Computed values

formula; space group; case; expt.; theory; calculated minimum direct band gap [eV]
ordered Hf₀.₅Zr₀.₅S₂; Pc; -; -; HSE06@PBE; 2.374
ordered In₀.₅Ga₀.₅Se; -; 2D slab; -; PBE; 1.469
calcium titanium tin oxide Ca₂TiSnO₆; P4/mmm; -; -; PBE; 2.455
chalcopyrite AgAlTe₂; -; +0.8% (001) biaxial strain; unstrained AgAlTe2 (chalcopyrite, I-42d): band gap = 2.27 eV (300 K); HSE06@PBE; 1.827
sinoite (Si₂N₂O); -; -; -; HSE06@PBE; 6.511
alpha-Si₃N₄; -; -3% (0001) biaxial strain; unstrained Si3N4 (P31c): optical gap = 5.6 eV (powder, diffuse reflectance edge); HSE06@PBE; 6.697
scandium aluminum indium nitride Sc₈AlInN₁₀; R3̄m; -; -; revPBE; 1.232
ordered Sr₀.₅Ca₀.₅O; P6̄m2; -; -; GW (G0W0@PBE); 4.810
SrPbHfZrO₆; R3m; -; -; PBE; 3.817
Pb2MgSSe2; Immm; -; -; r²SCAN0; 2.499
Al3As2Sb; P3m1; -1.5% uniaxial strain along [0001]; -; HSE06@PBE; 1.453
BP; F4̄3m; lattice parameters set to BAs values; BP (F-43m): smallest direct gap = 4.25 eV (film, photo- and electroreflectance); GW (G0W0@PBE); 4.098